Ir$_{2}$Si$_{3}$ [P-4c2]
functional: MACE-MPA-0 (machine-learned potential)
volume: 14 Å³/atom

TiZrHf$_{2}$O$_{8}$ [P-42m], +1% biaxial strain in the (001) plane
functional: GGA-PBEsol
volume: 11 Å³/atom

Ru$_{2}$PbS$_{6}$ [P-31m]
functional: DFT-LDA
volume: 18 Å³/atom

Sn$_{2}$CaS$_{3}$ [I4/mmm]
functional: DFT-LDA
volume: 23 Å³/atom

Zn$_{3}$Mg$_{2}$S$_{4}$Se [I-4m2]
functional: AM05
volume: 22 Å³/atom

Cu$_{2}$InYO$_{2}$Se$_{2}$ [P4mm]
functional: r²SCAN
volume: 16 Å³/atom

Sn$_{3}$O [P4/mmm]
functional: r²SCAN
volume: 23 Å³/atom

SnSiO4 [Pmma]
functional: MACE-MPA-0 (machine-learned potential)
volume: 23 Å³/atom

Pb3Si3N8 [P-6]
functional: r²SCAN
volume: 14 Å³/atom

CoIrGe2 [P21], +1.6% uniaxial strain along [001]
functional: MACE-MPA-0 (machine-learned potential)
volume: 14 Å³/atom

Ba$_{4}$SbTe$_{2}$Br [I4/mmm]
functional: HSE
volume: 43 Å³/atom

Fe$_{5}$Pt$_{4}$Mn [P4/m]
functional: GGA-PBEsol
volume: 13 Å³/atom

CdHfN2 [P3m1]
functional: SCAN+rVV10
volume: 13 Å³/atom

1T-TaS2 [P-3m1]
functional: r2SCAN+rVV10
volume: 19 Å³/atom
expt.: TaS2 (Fmm2): volume = 35.06 Å³/atom (diffraction)

Cu$_{2}$LiF$_{6}$ [P321]
functional: r²SCAN
volume: 10 Å³/atom

WPd4Ag [Pmmm]
functional: BEEF-vdW
volume: 16 Å³/atom

GaIn$_{3}$As$_{2}$Sb$_{2}$ [Pmm2]
functional: GGA-PBEsol
volume: 30 Å³/atom

NiPd$_{5}$Ge$_{4}$ [Pm]
functional: HSE12s
volume: 15 Å³/atom

PtLaAs [I4$_{1}$md]
functional: BEEF-vdW
volume: 23 Å³/atom

SnAl$_{2}$SrO$_{6}$ [P-3m1]
functional: rev-vdW-DF2
volume: 12 Å³/atom

β-MoSi$_{2}$, -1% uniaxial strain along [11-20]
functional: HSE
volume: 13 Å³/atom
expt.: unstrained MoSi2 (I4/mmm): volume = 13.42 Å³/atom (diffraction)

PdSn [Pnma]
functional: GGA-PBEsol
volume: 19 Å³/atom
expt.: volume = 18.74 Å³/atom (diffraction)

Fe$_{4}$LaBaO$_{7}$ [I-4]
functional: GGA-PBEsol
volume: 14 Å³/atom

Hf3Zr2In3 [Immm]
functional: r²SCAN
volume: 22 Å³/atom